First-principles data

| Compound | Space group | System | Method | Atomic volume [Å³ per atom] | lab value |
|---|---|---|---|---|---|
| NiAs-type BiPt | - | - | PBE | 23.7 | volume 22.13 Å³/atom (diffraction) |
| ZrTaSiGe | Pmm2 | at 8 GPa | MS2 | 16.3 | - |
| VHfO₄ | I4̄m2, #119 | - | CHGNet 0.3.0 (machine-learned potential) | 12.9 | - |
| Ag₃Cl₂Br | P6̄m2, #187 | - | revPBE+D3(BJ) | 21.9 | - |
| RhHfGe | P6̄2m, #189 | - | PBE | 16.7 | - |
| In₄Cu₇Ni | P3̄m1, #164 | - | r2SCAN | 14.6 | - |
| Co₃Ti₃GeSi₂ | P6̄, #174 | - | LDA | 12.4 | - |
| Mn3FeF10 | P21/c | - | PBE+U | 13.9 | - |
| Re₂Hf | P6₃/mmc, #194 | biaxial ε∥ = +1.5%, (0001) plane | PBEsol | 17.1 | - |
| Mg2ZrSnO6 | I4/m | - | PBEsol | 12.1 | - |
| AlZr₄N₃ | P6₃/mmc, #194 | - | PBE | 14.3 | - |
| Zn3Sn5O8 | P4mm | - | MACE-MPA-0+D3(BJ) (machine-learned potential) | 16.8 | - |
| AlScLa₂O₆ | P4/mmm, #123 | at 2.5 GPa | PET-MAD-S 1.6 (machine-learned potential) | 11.8 | - |
| Al₃ScN₄ | Cm, #8 | biaxial ε∥ = -1%, (100) plane | r2SCAN | 11.2 | - |
| AlB₂N₃ | Cm, #8 | biaxial ε∥ = -2.4%, (001) plane | LDA | 8.6 | - |
| Zr₂Pb₃O₇ | I4/mmm, #139 | at 12 GPa | MACE-MPA-0 (machine-learned potential) | 14.5 | - |